Simulation summary

- Mg$_{4}$In$_{4}$SiTe$_{12}$ [#143]: r2SCAN+rVV10 net spin moment 0.00 μB per atom
- LiCuAl$_{2}$O$_{4}$ [#164], (01$\bar{1}$3) face: r2SCAN meta-GGA surface energy 1.37 J m⁻²
- rhombohedral KNbO$_{3}$: HSE06 hybrid DFT volume 13.0 Å³ per atom; vs lab value: KNbO3 (P4mm): volume 12.98 Å³/atom (diffraction)
- Ge1 S2 Zn1 [P-3m1, #164]: r2SCAN+rVV10 density 4.05 g/cc, energy relative to competing phases 128 meV atom⁻¹, cohesive energy (E$_{coh}$) 3.48 eV atom⁻¹
- MoSb$_{12}$As$_{11}$Te$_{35}$I [#6]: HSE06 hybrid DFT calculated electronic band gap 0.00 eV
- low-BaSi$_{2}$O$_{5}$: r2SCAN meta-GGA net spin moment 0.00 μB per atom
- Ti [P6/mmm]: r2SCAN meta-GGA bulk modulus B$_{0}$ 106 GPa; vs lab value: bulk modulus 107 GPa (equation of state from high pressure-temperature diffraction)
- ThOs$_{4}$Sb$_{12}$ [#204]: the study of doping limits (r2SCAN+rVV10, against HSE06's band edges) E$_{F}$ − E$_{V}$ at the p-type doping limit -0.45 eV, n-type Fermi-level limit below E$_{C}$ 0.47 eV
- CoGe$_{2}$ [#64]: r2SCAN meta-GGA volume 14.1 Å³ per atom
- Sr$_{2}$C$_{13}$O$_{2}$ [#150]: r2SCAN+rVV10 calculated electronic band gap 0.00 eV
- Bi$_{3}$B$_{4}$Br$_{5}$ [#146]: HSE06 hybrid DFT calculated electronic band gap 1.71 eV
- GdMo$_{5}$O$_{8}$ [#14]: r2SCAN+U max. atomic moment 6.87 μ_B, magnetic polarization J 0.00 T, min(E$_{non}$-FM) − E$_{FM}$ -269 meV per magnetic atom